First-principles data

DFT-HSE06 run on Be3ZnSTe3 [R3m] finished: E_f = -0.6 eV/atom
r2SCAN+rVV10 run on monoclinic C10H6Al2F4N4 [C2/m] (remark: doubtful: it includes the strain energy of another functional's geometry) finished: E_f = -0.6 eV/atom
DFT-r2SCAN run on orthorhombic iridium monosilicide [Pmmn] finished: E_f = -0.6 eV/atom [lab value: IrSi (Pnma): formation enthalpy = -128 kJ/mol, or -0.661 eV/atom (298 K)]
DFT-r2SCAN run on tetragonal FeMn4Ni4 [I4/mmm] (remark: not the ground state; doubtful: it includes the strain energy of another functional's geometry) finished: E_f = 0.3 eV/atom
optPBE-vdW run on PtNi2Ge4 [R-3m] finished: E_f = -0.3 eV/atom
DFT-PBEsol run on cubic Ge7Sn [P-43m] finished: E_f = 0.0 eV/atom
DFT (LDA) run on hexagonal niobium monosulfide [P6_3/mmc], started as wurtzite finished: E_f = -0.7 eV/atom
optB88-vdW run on tetragonal Ir5CuAl4 [P4/mmm] (remark: doubtful: it includes the strain energy of another functional's geometry) finished: E_f = -0.8 eV/atom
PET-OMat-S (machine-learned potential) run on RuN4 [P-1] (remark: doubtful: it relaxed to a cell whose proportions differ from the given one's by over 8%) finished: E_f = 0.5 eV/atom
BLYP run on rhombohedral Pb3BiO6 [R-3] finished: E_f = -1.1 eV/atom
DFT-r2SCAN run on Pb2SeS [P4/mmm] finished: E_f = -0.7 eV/atom
DFT-PBEsol run on tetragonal UNi2B2C [I4/mmm] finished: E_f = -0.4 eV/atom
WC run on rhombohedral lanthanum aluminate finished: E_f = -3.4 eV/atom [lab value: formation enthalpy = -3588 kJ/mol for La2Al2O6 (298 K)]
DFT (LDA) run on monoclinic Cu2ZrTe3 [P2_1/m] (remark: doubtful: it includes the strain energy of another functional's geometry) finished: E_f = -0.4 eV/atom
vdW-DF2 run on BaNb2O6 [Pmma] (remark: doubtful: it includes the strain energy of another functional's geometry) finished: E_f = -3.2 eV/atom
DFT-PBEsol run on trigonal CuMoF6 [P-3] finished: E_f = -1.9 eV/atom
DFT-r2SCAN run on rhombohedral Sc2Y2GaSb5 [R-3m] finished: E_f = -0.9 eV/atom
PET-OMat-S (machine-learned potential) run on In2Ga3Al2P7 [R3m] finished: E_f = -0.4 eV/atom
optPBE-vdW run on Zr6PtSe2 [P-62m] finished: E_f = -0.8 eV/atom
DFT-r2SCAN run on orthorhombic Cu3SbS4 [Amm2], Ima2 order (remark: doubtful: a label or description may not fit the structure that was computed) finished: E_f = -0.3 eV/atom [lab value: Cu3SbS4 (I-42m): formation enthalpy = -248 kJ/mol (powder, 298 K, EMF)]
DFT-r2SCAN run on tetragonal VMo5Sn2 [P-4m2] finished: E_f = 0.0 eV/atom
DFT (LDA) run on Pb2Mn2STe3 [C2/m] (remark: not the ground state; doubtful: it includes the strain energy of another functional's geometry) finished: E_f = 0.0 eV/atom
DFT-PBEsol run on orthorhombic Y4CoTe3 [Cmmm] finished: E_f = -1.0 eV/atom
LAK run on tetragonal MgMn2Rh3 [P4/mmm] (remark: doubtful: it includes the strain energy of another functional's geometry) finished: E_f = -0.5 eV/atom